PBEsol run on gray arsenic finished: elastic constant C33 = 58.3 GPa, elastic constant C44 = 51.9 GPa, elastic constant C66 = 52.7 GPa [experimental value: C33 59.1 GPa (α-As), C44 22.5 GPa (single crystal, ultrasonic pulse echo), C66 50 GPa (single crystal, ultrasonic pulse echo)]
LDA run on tungsten ditelluride (Pmn2_1) finished: lattice constant a = 3.446 Å, lattice constant b = 6.216 Å, lattice constant c = 13.812 Å [experimental value: a = 3.496, b = 6.282, c = 14.073 Å (orthorhombic Td, earlier experimental lattice parameter, on the paper's own axes)]
HSE06 run on chalcocyanite (copper sulfate), structure from r2SCAN with the rVV10 vdW correction (remark: on the structure from r²SCAN+rVV10) finished: electronic permittivity = 3.03
PBE run on LaIr3 (R-3m) finished: volume = 18.8 Å³/atom
r²SCAN run on Cr3Si-type trimolybdenum silicide finished: cohesive energy = 5.71 eV per atom
B3LYP run on wolframite-type MgWO4 (P2/c) finished: bulk modulus = 139 GPa [experimental value: bulk modulus 160 GPa (wolframite, powder, high-pressure x-ray diffraction)]
HSE06+D3 run on CrB-type yttrium monosilicide finished: volume = 20.6 Å³/atom
RPA run on aluminum antimonide (F-43m), structure from r2SCAN with the rVV10 vdW correction finished: cohesive energy = 3.30 eV per atom [experimental value: cohesive energy 3.6 eV per atom (enthalpy of atomisation)]
B3LYP run on K2Hg3Sn2S8 (Aea2) finished: calculated band gap = 2.70 eV [experimental value: band gap 2.39 eV (α, orthorhombic)]
PBE+D3 run on calcium fluoride (Fm-3m) finished: isotropic shear modulus = 39.8 GPa, isotropic Young's modulus = 103 GPa, isotropic Poisson's ratio = 0.290, elastic constant C11 = 160 GPa, elastic constant C12 = 42.8 GPa, elastic constant C13 = 42.8 GPa [experimental value: shear modulus 42.5 GPa (fluorite), Young's modulus 110 GPa, Poisson's ratio 0.29 (fluorite), C11 164.4 GPa (cubic, single crystal, 298 K), C12 46 GPa (cubic, single crystal, 298 K)]
r2SCAN0 run on marcasite-type osmium diantimonide finished: lattice constant a = 5.918 Å, lattice constant b = 6.672 Å, lattice constant c = 3.206 Å [experimental value: a = 5.912, b = 6.653, c = 3.196 Å (diffraction, on the paper's own axes)]
r2SCAN-L run on TlAgTe2 (I-4m2) finished: lattice constant a = 3.627 Å, lattice constant c = 18.706 Å [experimental value: a = 3.92, c = 15.22 Å (298 K)]
B3LYP run on palmierite-type barium orthovanadate finished: lattice constant a = 5.889 Å, lattice constant c = 21.433 Å [experimental value: a = 5.785, c = 21.317 Å (powder X-ray diffraction)]
revPBE run on PbFeO(BO3) (Pnma) finished: elastic constant C33 = 77.9 GPa, elastic constant C44 = 48.4 GPa, elastic constant C66 = 32.2 GPa
LDA run on ammonium chloride phase III finished: elastic constant C33 = 55.8 GPa, elastic constant C44 = 19.7 GPa, elastic constant C66 = 19.7 GPa
r²SCAN run on silver pyrovanadate (Pbca) finished: volume = 13.7 Å³/atom
SCAN run on hcp holmium finished: lattice constant a = 3.564 Å, lattice constant c = 5.538 Å [experimental value: a = 3.56, c = 5.63 Å (hcp (A3))]
rVV10 run on MoPt2-type VPt2 (Immm) finished: formation energy = -0.51 eV/atom [experimental value: formation enthalpy -111.6 kJ/mol (direct synthesis calorimetry at 1473 K)]
PBE+D3 run on CsYHgSe3 (Cmcm) finished: lattice constant a = 4.222 Å, lattice constant b = 15.906 Å, lattice constant c = 10.991 Å [experimental value: a = 4.223, b = 15.839, c = 10.997 Å (153 K, diffraction, on the paper's own axes)]
PBE run on SnP2S6 (R3) finished: volume = 27.2 Å³/atom
RPBE run on PrScO3 (Pnma) finished: volume = 13.7 Å³/atom [experimental value: volume 13.01 Å³/atom (298 K, diffraction)]
B3LYP run on Pd2ZrIn (Fm-3m) finished: volume = 18.5 Å³/atom
HLE17 run on scheelite-type SrMoO4 (I41/a), on the r2SCAN structure finished: calculated least direct gap = 3.80 eV
PBE0 run on beryllium sulfate (I-4) finished: lattice constant a = 4.567 Å, lattice constant c = 6.914 Å [experimental value: a = 4.49, c = 6.9 Å (diffraction)]